DFT results

According to PBEsol, WMo₆ in #69 (-1% biaxial strain in the (010) plane) has an average volume per atom of 15.2 A^3/atom.
At the PBE level, ordered Ga₀.₅Al₀.₅As₀.₅Sb₀.₅ in #160 shows a Voigt–Reuss–Hill shear modulus of 34.03 GPa, a VRH Young's modulus of 84.55 GPa, a single-crystal elastic constant C11 of 106.2 GPa, a single-crystal elastic constant C12 of 31.98 GPa and a single-crystal elastic constant C13 of 25.72 GPa.
At the HSE06@PBE level, SnGe₂Se₃ in #8 shows a computed min. direct gap of 0.210 eV.
At the MACE-MPA-0 (machine-learned potential) level, an ultrathin sheet of W₂ReMoO₈ (+1.5% biaxial strain in its plane) shows a strain energy of 7.726 meV per atom and an average in-plane stress (tensile positive) of 3.251 N/m.
At the PBE level, Ga2BAs3 in P3m1 (+1% biaxial strain in the (0001) plane) shows a strain component in the direction normal to (0001) of -0.405 %.
At the PBE level, an ultrathin sheet of NbSe₂ (+1.5% uniaxial strain in its plane, at right angles to a shortest lattice vector) (remark: without LO-TO splitting) shows an ω_max(Γ) of 282 1/cm.
At the PBE level, CaCO3 in Pnma (-2% uniaxial strain along [001]) shows a computed min. direct gap of 4.755 eV.
At the PBEsol level, Al3P2As in P3m1 shows a computed E_gap of 1.26 eV.
At the rev-vdW-DF2 level, Al₄B₄N₇Sb in #25 shows an average volume per atom of 13.0 A^3/atom.
According to r2SCAN, spinel CdCr2Se4 in Fd-3m has an incompressibility of 74 GPa. When it is measured, the bulk modulus is 81 GPa (powder, 300 K, synchrotron XRD in helium).
At the PET-OMat-S (machine-learned potential) level, ordered Hf₀.₅Zr₀.₅SiO₄ in #47 (on the lattice of HfZrGe2O8) (remark: without LO-TO splitting) shows an ω_max(Γ) of 844 1/cm. Measurements on unstrained Hf0.5Zr0.5SiO4 (alloy, I41/amd) find a highest zone-centre phonon of 1014 cm⁻¹ (Raman spectroscopy).
At the PET-OMAD-S (machine-learned potential) level, Ag5PS4Cl2 in Amm2 shows an average volume per atom of 20.5 A^3/atom. In experiments on Ag5PS4Cl2 (Amm2), the volume is 21.53 Å³/atom (diffraction).